Computed values

With r²SCAN+D3, we obtain for Ba2HfS4 (I4/mmm) a volume of 27 Å³ per atom.

With r²SCAN, we obtain for ScZrN2 (I4_1/amd, #141) a net moment of 0.0 μB per atom.

Calculations on Fe4Ni5Ge3 (I-4m2, #119) with r²SCAN yield a net moment of 1.1 μB per atom.

With r²SCAN, we obtain for ScSeF (I4/m, #87) an energy of formation of -2.8 eV per atom.

Calculations on CsAgTe (P6_3/mmc, #194) with r²SCAN yield a volume of 38 Å³ per atom.

Calculations on TiMn3P2 (Pmn21) with r²SCAN yield a largest atomic moment of 3.45 μB, a magnetisation of 0.00 T, a size of the spin polarisation at Fermi level of 0.0 % and a lead of parallel spins over the best other order of -53.9 meV per magnetic atom.

Calculations on ilmenite-type sodium bismuthate(V) with GGA-PBE yield a volume of 15 Å³ per atom. In the lab, NaBiO3 (R-3) shows a volume of 14.31 Å³/atom (diffraction).

Calculations on Ca3LaSbTe3 (P42/mcm) with HSE06 under pressure (with r²SCAN's cells and pressures) yield a least direct HSE06 gap's slope with the logarithm of the volume of 2.62 eV.

With r²SCAN+U, we obtain for Ra5Ni5F29 (P1, #1) a calculated least direct gap of 2.05 eV.

Calculations on KMnCl2F2 (C2/m, #12) with r²SCAN yield an energy of formation of -2.3 eV per atom.

Calculations on Sm3MnFe2O9 (P1, #1) with r²SCAN (remark: 4f levels left out) yield a calculated band gap of 0.0 eV.

Calculations on Hf3Te2S2Cl4 (P2) with HSEsol yield a net moment of 0.0 μB per atom.

With r²SCAN+U, we obtain for Sr2FeAuO6 (C2/m, #12) a density of 7.06 g/cm³ and an energy above competing phases of 73 meV/atom.

Calculations on AgIr(PO4)2 (P-1, #2) with HSE06 yield a volume of 12 Å³ per atom.

With r²SCAN, we obtain for Fe2Si3 (P-4c2, #116) a volume of 12 Å³ per atom.

Calculations on MgCd (Pmmn, #59) (non-spin-polarized) with r²SCAN yield a volume of 21 Å³ per atom. In the lab, MgCd (Pmma) shows a volume of 21.31 Å³/atom (diffraction).